DFT results

## InAl7N8 (Pm)
GGA-PBEsol results
atomic volume: 11.0 Å³ per atom

## CdZnSe2 (P-4m2)
r²SCAN+D3(BJ) results
atomic volume: 25.1 Å³ per atom

## KGe2Br5 (I4/mcm)
r²SCAN results
atomic volume: 30.9 Å³ per atom

## HfTiSi2 (P21/m), uniaxial strain ∥ [001]: -1.6%
GGA-PBEsol results
atomic volume: 15.6 Å³ per atom

## CoFePt2Ni4 (Pmmm)
SevenNet-l3i5 (machine-learned potential) results
atomic volume: 12.1 Å³ per atom

## NaFeN (P63mc), +0.5% isotropic strain within the (10-10) plane
GGA-PBE results
atomic volume: 13.0 Å³ per atom

## TiMo (R-3m)
optB88-vdW results
atomic volume: 16.3 Å³ per atom

## VTeClBr (Imm2)
PBE+D3(BJ) results
atomic volume: 24.8 Å³ per atom

## L10 PdZn (P4/mmm)
GGA-PBEsol results
atomic volume: 13.7 Å³ per atom
expt.: volume 14.06 Å³/atom (diffraction)

## W2Ti2S7Se (Pm)
PBE+D3(BJ) results
atomic volume: 18.2 Å³ per atom

## baddeleyite titanium dioxide
CHGNet 0.3.0 (machine-learned potential) results
atomic volume: 10.2 Å³ per atom
expt.: volume 8.68 Å³/atom (diffraction)

## Ag2Cu3NiSn2 (Amm2), +1% isotropic strain within the (001) plane
GGA-PBEsol results
atomic volume: 15.2 Å³ per atom

## SnGe2SiO8 (Pmmm)
MACE-MPA-0+D3(BJ) (machine-learned potential) results
atomic volume: 9.8 Å³ per atom

## Rb2PdI6 (Fm-3m)
GGA-PBE results
atomic volume: 41.5 Å³ per atom
expt.: volume 38.87 Å³/atom (diffraction)

## NiFe (P4/nmm), +1% isotropic strain within the (110) plane
GGA-PBE results
atomic volume: 11.4 Å³ per atom
expt.: unstrained NiFe (P4/mmm): volume 11.49 Å³/atom (diffraction)

## MgIn3 (Pm-3m)
GGA-PBE results
atomic volume: 25.0 Å³ per atom

## Hf2N2O (I4/mmm)
r²SCAN results
atomic volume: 17.1 Å³ per atom

## ZrTi3O8 (Cm)
PW91 results
atomic volume: 12.4 Å³ per atom

## L12 TiPd3 (Pm-3m)
GGA-PBE results
atomic volume: 15.1 Å³ per atom
expt.: volume 13.94 Å³/atom (diffraction)

## MnCoAgGe (F-43m)
AM05 results
atomic volume: 13.4 Å³ per atom

## monoclinic Nb6C5 (C2/m), uniaxial strain ∥ [100]: -2.4%
GGA-PBE results
atomic volume: 12.1 Å³ per atom
expt.: unstrained Nb6C5 (C2/m): volume 12.00 Å³/atom (diffraction)

## AsGa3N4 (P3m1)
PET-OMat-S (machine-learned potential) results
atomic volume: 12.9 Å³ per atom

## aluminum phosphide (P-6m2)
GFN1-xTB (tight binding) results
atomic volume: 18.2 Å³ per atom

## V3WO8 (P2/m)
SevenNet-l3i5 (machine-learned potential) results
remark: doubtful: it relaxed to a cell whose proportions differ from the given one's by over 8%
atomic volume: 11.0 Å³ per atom

## PtPd2NiSi2 (P-4m2)
PET-OMat-S (machine-learned potential) results
atomic volume: 15.0 Å³ per atom

## EuIn2Si2 (P4mm), uniaxial strain ∥ [001]: -2.4%
PET-OMat-S (machine-learned potential) results
atomic volume: 28.9 Å³ per atom

## GaAlAs2 (P3m1), P3m1 order with 33% unlike pairs
GFN1-xTB (tight binding) results
atomic volume: 22.8 Å³ per atom

## Mg2CdWO6 (Imm2)
GGA-PBEsol results
atomic volume: 14.9 Å³ per atom

## La2RuAlO6 (P4/mmm), at 9 GPa
GGA-PBEsol results
atomic volume: 11.0 Å³ per atom

## GaAlN2 (R-3m), at 3 GPa
GGA-PBE results
atomic volume: 9.0 Å³ per atom

## CoAu3 (Pm-3m)
EAM (force field) results
remark: not the ground state
atomic volume: 15.5 Å³ per atom

## ZrMoCN (R3m)
GGA-PBE results
atomic volume: 11.3 Å³ per atom